First-principles data

rhombohedral B3AsS6 in R3, no. 146 by HSE06 hybrid DFT => calculated direct band gap 3.31 eV
tetragonal AgNaS in P4222, no. 93 by r2SCAN meta-GGA => enthalpy of formation -0.74 eV per atom
CsCrS2 in P-1 by r2SCAN meta-GGA => net magnetic moment μ 0.00 μ_B/atom
tetragonal CrRbI2F2 in P4/mmm, no. 123 by r2SCAN+rVV10 => enthalpy of formation -1.96 eV per atom
rhombohedral Rh3Lu2Ge in R-3m, no. 166 by r2SCAN meta-GGA => enthalpy of formation -0.95 eV per atom
orthorhombic Zn3Cs2S4 in Ibam, no. 72 by HSE06 hybrid DFT => enthalpy of formation -1.11 eV per atom
2H-CoBaO3 in P63/mmc, no. 194 by r2SCANh => electronic band gap (r2SCANh hybrid meta-GGA) 1.77 eV, ΔEg (smallest vertical gap minus band gap, r²SCANh) 0.17 eV
KH2PO4 in Fdd2 by r2SCAN+rVV10 => mean atomic volume 11.8 Å³ per atom [observed: volume = 11.85 Å³/atom (diffraction)]
orthorhombic KCsTe in Pbca, no. 61 by HSE06 under pressure (with r2SCAN's cells and pressures) => dE_g/d ln V of the lowest direct gap (HSE06) -1.53 eV
NaLiMn2N2 in P4mm by r2SCAN+rVV10 => net magnetic moment μ 0.00 μ_B/atom
rhombohedral MoLi2Br6 in R-3, no. 148 by r2SCAN+U+rVV10 => net magnetic moment μ 0.22 μ_B/atom
hexagonal AlBaBO4 in P63, no. 173, start: r²SCAN by GW (G₀W₀@r2SCAN) => calculated band gap Eg 7.23 eV
hexagonal TaTiGeC in P63mc, no. 186, spin-unpolarized by r2SCAN meta-GGA => mean atomic volume 13.7 Å³ per atom
hexagonal CuCo3 in P63/mmc, no. 194 by r2SCAN meta-GGA => theoretical density 9.11 g/cm3, ΔE vs. competing phases 84 meV atom⁻¹, atomisation energy per atom 4.43 eV per atom, electronic density of states at the Fermi level N(EF) 0.64 per eV per atom
orthorhombic In5Au3Sb in Imm2, no. 44 by r2SCAN meta-GGA => theoretical density 9.82 g/cm3, ΔE vs. competing phases 30 meV atom⁻¹, atomisation energy per atom 3.00 eV per atom, electronic density of states at the Fermi level N(EF) 0.30 per eV per atom
monoclinic V4NaO10 in P21/c, no. 14 by r2SCAN+U => theoretical density 4.01 g/cm3, ΔE vs. competing phases 28 meV atom⁻¹
orthorhombic NaCN in Imm2, no. 44 by HSE06 hybrid DFT => calculated band gap Eg 7.10 eV
rhombohedral Ir2Sn3Te3 in R-3, no. 148 by r2SCAN+rVV10 => enthalpy of formation -0.41 eV per atom
tetragonal Al3Cu2AsSe4 in I-4m2, no. 119 by r2SCAN with spin-orbit coupling => spin splitting at the top of the valence band with the r2SCAN meta-GGA 0.000 meV, valence-band-edge Rashba constant calculated with r²SCAN 0.05 eV Å, spin splitting at the bottom of the conduction band with the r2SCAN meta-GGA 0.000 meV, Rashba parameter at the conduction band minimum (r2SCAN) 0.03 eV Å, valley splitting at the valence band maximum (r2SCAN) 0.000 meV
tetragonal NiMgO2 in P4/mmm, no. 123 by r2SCAN meta-GGA => calculated band gap Eg 2.46 eV
cubic Ga2MnTc in Fm-3m, no. 225 by DFT (PBE) => calculated band gap Eg 0.00 eV
TaPt2 in Immm by r2SCAN meta-GGA => theoretical density 20.01 g/cm3, ΔE vs. competing phases 17 meV atom⁻¹, atomisation energy per atom 7.24 eV per atom, electronic density of states at the Fermi level N(EF) 0.50 per eV per atom
triclinic PtMnO4 in P1, no. 1 by HSE06 hybrid DFT => calculated direct band gap 2.22 eV
orthorhombic Mn3CrBaAs3 in Cmme, no. 67 by r2SCAN meta-GGA => mean atomic volume 21.3 Å³ per atom
CaAuSb in P63mc by DFT (PBE) => enthalpy of formation -0.82 eV per atom
tetragonal Ra2TeF2 in P4/mmm, no. 123 by r2SCANh => mean atomic volume 29.3 Å³ per atom
FeBr2 in Pnnm by r2SCAN+U+rVV10 => net magnetic moment μ 0.00 μ_B/atom [observed: FeBr2 (P-3m1): saturation moment per atom = 1.416 μB (in a saturating field, 4.2 K, magnetization above the metamagnetic transition at 3.15 T)]
orthorhombic Ni5CeSi3 in Cmcm, no. 63 by r2SCAN meta-GGA => theoretical density 6.96 g/cm3, atomisation energy per atom 5.27 eV per atom, electronic density of states at the Fermi level N(EF) 0.48 per eV per atom
V2Re3Ru2Al3 in P4mm, no spin by r2SCAN meta-GGA => enthalpy of formation -0.51 eV per atom
tetragonal SnHfBa2O6 in P4/mmm, no. 123 by G0W0 with the Bethe-Salpeter equation (from r2SCAN) => calculated optical energy gap from BSE on top of G0W0 5.32 eV, lowest direct exciton energy (G0W0+BSE) 5.37 eV, calculated binding energy of the exciton associated with the optical gap 0.30 eV
cubic ZnTe in F-43m, no. 216 by DD-r2SCANH with spin-orbit coupling => calculated band gap Eg 2.32 eV [observed: band gap = 2.26 eV]
CaCO3 in P21/m by DFT (PBE) => enthalpy of formation -2.24 eV per atom [observed: CaCO3 (limestone (calcite), R-3c): formation enthalpy = -1206.9 kJ/mol, or -2.5017 eV/atom (298.15 K)]